Calculated properties

Task: estimate the DFT-PBE result for BaCaPt (Pnma) (compare: mixture).
Answer: volume in PBE 31.21 Å³ per atom and formation energy in PBE -0.691 eV per atom

Task: estimate the DFT-PBE result for KCu2Se2 (I4/mmm) (compare: unasked).
Answer: volume in PBE 22.12 Å³ per atom and formation energy in PBE -0.534 eV per atom
Experimentally, KCu2Se2 (Fmmm) has a volume of 21.91 Å³/atom (diffraction).